Computed values

As measured, Ni (Fm-3m) has a volume of 10.94 Å³/atom (293 K, diffraction). At the EAM (force field) level, Ni (space group I4/mmm) shows a cell volume per atom of 11 Å³ per atom.
According to DFT-PBE, NbTiSSe3 (space group P3m1) (at 3 GPa) has a density of states N(E) averaged over approximately EF ± 0.2 eV of 0.492 states/eV per atom.
At the DFT-PBEsol level, HfZrSi2O8 (space group I-4m2) (remark: doubtful: it includes the strain energy of another functional's geometry) shows a formation energy per atom of -3.3 eV per atom.
At the DFT (LDA) level, TiTaW2Mo4 (space group P4/mmm) shows a density of states N(E) averaged over approximately EF ± 0.2 eV of 0.560 states/eV per atom, a polycrystalline shear modulus in the Voigt-Reuss-Hill approximation of 114.1 GPa, a VRH-averaged elastic modulus E of 301.2 GPa, a second-order elastic constant C11 of 419.8 GPa, a second-order elastic constant C12 of 230.8 GPa and a second-order elastic constant C13 of 181.3 GPa.
According to DFT-PBEsol, Ga4SbP3As2 (space group Cm) (on the lattice of Ga4AlP3As2) has an average distance from each atom to its closest neighbor of 2.345 Å and an average of the 4 shortest interatomic distances from the Sb site of 2.658 Å.
According to MACE-MPA-0 (machine-learned potential), MnPtNi6 (space group P4/mmm) (at 10 GPa) has a cell volume per atom of 11 Å³ per atom.
According to hybrid DFT (HSE06), Fe2Si3 (space group P-4c2) has a computed smallest valence-to-conduction band gap at the same k-point of 0.888 eV.
As measured, NiTi (P21/m) has a volume of 13.68 Å³/atom (diffraction). According to DFT-PBE, B2 NiTi has a cell volume per atom of 14 Å³ per atom.